DFT results

1. Pb₇SeTe₆ (space group P-1, #2): HSE06 calculated maximum gap around the Fermi energy 1.113 eV, calculated E_LUMO − E_HOMO 1.113 eV
2. ErAgW₂O₈ (space group C2/m, #12), Mo(W) (4-fold site), 1 in 4: HSE06 (remark: doubtful: the cell isn't fully relaxed) calculated maximum gap around the Fermi energy 4.165 eV, calculated E_LUMO − E_HOMO 4.165 eV, net spin magnetisation per cell 6 μ_B, maximum atom-resolved spin moment 2.976 μ_B
3. SO₃ (space group P2₁/c, #14), Nb(S), 1 in 8: HSE06+D3(BJ) (remark: doubtful) calculated maximum gap around the Fermi energy 3.099 eV
4. half-Heusler ZrRhSb, Nb(Zr), 1 in 8: WC calculated maximum gap around the Fermi energy 1.133 eV, calculated E_LUMO − E_HOMO 0.000 eV
5. Ba₂RuH₆ (space group Fm-3m, #225), neutral Oᵢ, 36-atom cell: LAK calculated maximum gap around the Fermi energy 2.289 eV, calculated E_LUMO − E_HOMO 2.289 eV
6. LiSrP (space group P6₃/mmc, #194), neutral Pᵢ, 24-atom cell: HSE06 calculated maximum gap around the Fermi energy 1.551 eV, calculated E_LUMO − E_HOMO 0.000 eV
7. Ag₄CdGe₂S₇ (space group Cc, #9), P(S) (site 2 of 7), 1 in 14: HSE06 calculated maximum gap around the Fermi energy 0.958 eV, calculated E_LUMO − E_HOMO 0.958 eV, net spin magnetisation per cell 1 μ_B, maximum atom-resolved spin moment 0.329 μ_B
8. MgCdZn₃O₅ (space group Cm, #8): HSE06 calculated maximum gap around the Fermi energy 2.347 eV, calculated E_LUMO − E_HOMO 2.347 eV
9. MgCd₄HgS₆ (space group Cm, #8): HSE06 calculated maximum gap around the Fermi energy 2.091 eV, calculated E_LUMO − E_HOMO 2.091 eV
10. BaMg₂P₂O₈ (space group R-3, #148), As(P), 25% As: HSE06 calculated maximum gap around the Fermi energy 6.683 eV, calculated E_LUMO − E_HOMO 6.683 eV
11. CdGa2SiO6 (space group P-3m1), neutral Cd-on-Ga antisite, 40-atom cell: N12-SX calculated maximum gap around the Fermi energy 2.099 eV, calculated E_LUMO − E_HOMO 0.000 eV, net spin magnetisation per cell 1 μ_B, maximum atom-resolved spin moment 0.299 μ_B
12. chalcopyrite AgGaSe2 (space group I-42d), C substituting for Se, 1 in 16: HSE06 calculated maximum gap around the Fermi energy 0.751 eV, calculated E_LUMO − E_HOMO 0.558 eV; vs experiment: undoped AgGaSe2 (I-42d): band gap 1.83 eV
13. Cu2MnSiSe4 (space group Pmn21): r2SCANh calculated maximum gap around the Fermi energy 1.803 eV, calculated E_LUMO − E_HOMO 1.803 eV, maximum atom-resolved spin moment 4.504 μ_B
14. MgTiF₆ (space group Fm-3m, #225): v2-sregTM calculated maximum gap around the Fermi energy 4.888 eV, calculated E_LUMO − E_HOMO 4.888 eV
15. tetradymite-type Bi₂Se₂Te, Na(Bi), 1 in 14: LDA calculated maximum gap around the Fermi energy 0.793 eV, calculated E_LUMO − E_HOMO 0.000 eV; vs experiment: undoped Bi2Se2Te (alloy, R-3m): band gap 0.25 eV (ARPES at 10-80 K)
16. ordered GaP₀.₅As₀.₅ (space group Pmc2₁, #26), Al(Ga) (site 4 of 4), 12.5% Al: HSE06 calculated maximum gap around the Fermi energy 1.963 eV, calculated E_LUMO − E_HOMO 1.963 eV; vs experiment: undoped GaP0.5As0.5 (alloy, F-43m): band gap 2.05 eV
17. Ba3InSe4Cl (space group I4/mcm), neutral Li interstitial, 36-atom cell: BLYP calculated maximum gap around the Fermi energy 1.884 eV, calculated E_LUMO − E_HOMO 0.000 eV
18. perovskite SrSnO₃ (space group Pnma, #62): optB88-vdW calculated maximum gap around the Fermi energy 2.034 eV, calculated E_LUMO − E_HOMO 2.034 eV; vs experiment: band gap 4.16 eV
19. Al₆PAs₃Sb₂ (space group Pm, #6), Sn(Al) (site 2 of 6), 16.7% Sn: r²SCAN calculated maximum gap around the Fermi energy 0.546 eV, calculated E_LUMO − E_HOMO 0.000 eV
20. InGa₆P₇ (space group P1, #1), Ge(P) (site 4 of 4), 1 in 21: LDA calculated maximum gap around the Fermi energy 1.111 eV, calculated E_LUMO − E_HOMO 0.000 eV
21. CrVO4-type InPO₄, Pb(In), 1 in 8: LDA calculated maximum gap around the Fermi energy 1.794 eV, calculated E_LUMO − E_HOMO 0.000 eV; vs experiment: undoped InPO4 (orthorhombic, Cmcm): band gap 4.5 eV
22. wurtzite ZnTe (space group P6₃mc, #186): M05 calculated maximum gap around the Fermi energy 3.198 eV, calculated E_LUMO − E_HOMO 3.198 eV; vs experiment: ZnTe (P63mc): band gap 2.3 eV (nanostructure, micro-photoluminescence of single nanowires at room temperature)
23. YGa₂AlN₄ (space group Pmm2, #25), neutral Y(Ga), 32-atom cell: r2SCAN+D3(BJ)-ATM calculated maximum gap around the Fermi energy 2.238 eV, calculated E_LUMO − E_HOMO 2.238 eV
24. FeVO₄ (space group I-4m2, #119), Cl(O), 1 in 16: r²SCAN (remark: doubtful: the moment doesn't fit the electron count, so bands are partly filled on this k-mesh) calculated maximum gap around the Fermi energy 1.727 eV, calculated E_LUMO − E_HOMO 0.000 eV; vs experiment: undoped FeVO4 (phase I, P-1): band gap 2.1 eV